Formula; Space group; System; Functional; Remark; Result; experiment
Ga2TeS; R-3m; -; DFT (r2SCAN); -; "DOS within ~0.2 eV of EF 0.399 states/eV per atom; average band velocity magnitude at EF 8.909 10⁵ m/s"; -
Al1 In1 P2; P-4m2; -; DFT (PBE); -; "lowest ω_opt(Γ) (< 0 if imaginary) 99.92 cm^-1; orientationally averaged electronic relative permittivity εr,∞ 9.447; static refractive index n(0) averaged over directions 3.074"; Al1 In1 P2 (alloy, F-43m): refractive index 2.9251 (film, at 1735.21 nm, spectroscopic ellipsometry at 1.735 µm)
B2 LiAu; -; -; DFT (r2SCAN); without LO-TO splitting; maximum zone-center phonon frequency (no LO-TO splitting) 332 cm^-1; -
As3 Ga3 In2 N2; Imm2; -0.5% uniaxial strain along [100]; r²SCAN+D3(BJ); -; mean atomic volume 19.2 Å3/atom; -
Ge1 Te1; -; 2D sheet; DFT (PBE); -; calculated Eg^dir 0.920 eV; -
rhombohedral LaFeO3; -; spins ferromagnetic; WC; -; net magnetization 0.66 μB/atom; LaFeO3 (orthorhombic perovskite, Pnma): saturation moment per atom 0.0088 μB (single crystal, in a saturating field, weak ferromagnetic moment of canted antiferromagnet)
19H-SiC; -; +1% biaxial strain in the (10-10) plane; Vashishta (force field); -; mean atomic volume 10.4 Å3/atom; unstrained SiC (P3m1): volume 10.34 Å³/atom (diffraction)
CsCl-type YMg; -; -; DFT (LDA); -; "DOS within ~0.2 eV of EF 1.248 states/eV per atom; average band velocity magnitude at EF 2.859 10⁵ m/s"; -
rock-salt TiN; -; -; DFT (PBEsol); -; "elastic modulus C44 169.6 GPa; polycrystalline Poisson's ratio ν (Hill average) 0.229; polycrystalline longitudinal elastic wave velocity vl 10.18 km/s; vt (polycrystal) 6.034 km/s; ΘD (elastic) 945.1 K"; C44 163 GPa (cubic), Poisson's ratio 0.25, longitudinal speed of sound 9.4 km/s (Brillouin scattering), transverse speed of sound 5.72 km/s (Brillouin scattering), Debye temperature 636 K (rock-salt (B1))
TlBiMo2O6; Pmm2; +3% biaxial strain in the (100) plane, other dimensions held; rev-vdW-DF2; -; "DOS within ~0.2 eV of EF 0.335 states/eV per atom; avg. in-plane stress (+ = tension) 10.22 GPa"; -
P1 Ta1; P63/mmc; -; MACE-MPA-0 (machine-learned potential); -; lowest ω_opt(Γ) (< 0 if imaginary) 92.61 cm^-1; -
CuMnV2S7; C2; -; DFT (PBEsol); -; net magnetization 0.36 μB/atom; -
Co1 Fe3 Mn1 Ni3; Pmm2; at 9 GPa; MEAM (force field); -; mean atomic volume 11.0 Å3/atom; -
hexagonal CdS; -; +2% biaxial strain in the (10-10) plane, other dimensions held; Stillinger-Weber (force field); -; lowest ω_opt(Γ) (< 0 if imaginary) 93.79 cm^-1; -
WMoN2; Pmm2; -3% biaxial strain in the (100) plane, other dimensions held; DFT (PBEsol); -; "DOS within ~0.2 eV of EF 0.468 states/eV per atom; energy relative to the unstrained structure 57.68 meV per atom; avg. in-plane stress (+ = tension) -33.19 GPa"; -
Ge2 Pd1 Ti1; Pmn21; -; AM05; -; DOS within ~0.2 eV of EF 0.353 states/eV per atom; -
I6 Na2 Pd1; I4/mmm; -; HSE03; -; calculated bandgap energy 0.57 eV; -
Al1 Bi2 O6 Sc1; C2/m; -; DFT (PBEsol); -; mean atomic volume 12.4 Å3/atom; -
In1 O3 Y1; R32; -; HSEsol; -; calculated bandgap energy 3.91 eV; In1 O3 Y1 (P63cm): band gap 3.8 eV (powder, diffuse reflectance edge)
Cd1 S1 Se1 Zn1; Pmm2; -; DFT (PBEsol); doubtful; εs 10.3; -
B2 Fe3 Ni1; Fmm2; -; DFT (PBE); doubtful: it includes the strain energy of another functional's geometry; ΔEf -0.25 eV atom⁻¹; -
In1 La2 O6 Sc1; P21/c; -1.2% biaxial strain in the (001) plane; DFT (PBEsol); -; calculated bandgap energy 4.26 eV; -
Mg3 O4 Zn1; Pm-3m; -; DFT (PBEsol); -; mean atomic volume 9.4 Å3/atom; -
Au1 Cu2 Pt1; F-43m; -; rVV10; -; mean atomic volume 15.2 Å3/atom; -
Pb2 S1 Se1; P4/nmm; +1.5% biaxial strain in the (001) plane; DFT (PBEsol); -; calculated bandgap energy 0.25 eV; unstrained PbS0.5Se0.5 (alloy, Fm-3m): band gap 0.33 eV (300 K)
Al1 B3 N4; Pmm2; at 1 GPa; rev-vdW-DF2; -; mean atomic volume 9.7 Å3/atom; -
Cd4 Pd3; C2/m; -; DFT (PBE); -; ΔEf -0.22 eV atom⁻¹; -
Al1 As2 Ga2 Sb1; P3m1; -; DFT (PBEsol); -; mean atomic volume 24.7 Å3/atom; -
O1 Sn1; -; 2D sheet; DFT (PBE); -; CBM depth below vacuum 2.37 eV; -
forsterite (Mg2SiO4); Pnma; at 3 GPa; DFT (PBEsol); without LO-TO splitting; maximum zone-center phonon frequency (no LO-TO splitting) 981 cm^-1; Mg2SiO4 (Pnma) at ambient pressure: highest zone-centre phonon 975 cm⁻¹ (293 K, polarized Raman spectroscopy)
Ge1 S2 Sc2 Te2; -; 2D sheet; DFT (PBEsol); -; "avg. NN distance rNN 2.645 Å; thickness d from the bottommost to the topmost atom 9.921 Å; lattice constant a 3.816 Å; mean bond length between the Sc site and its 6 nearest neighbours 2.682 Å"; -
HfNi6Ge3Si3; P-6m2; -0.75% biaxial strain in the (0001) plane; PET-MAD-S 1.6 (machine-learned potential); -; "energy relative to the unstrained structure 1.345 meV per atom; avg. in-plane stress (+ = tension) -2.333 GPa"; -